Calculated properties

| formula | symmetry | system | observed | method | valence band maximum below the vacuum level [eV] |
|---|---|---|---|---|---|
| sphalerite (zinc sulphide) | - | (110) surface plane, t_film = 7.6 Å | ionisation energy 7.5 eV ((110) face, photoemission) | hybrid DFT (HSE06) | 6.77 |
| SnGe2O6(001) surface | C2/c, #15 | t_film = 5.3 Å | - | DFT-PBEsol | 7.08 |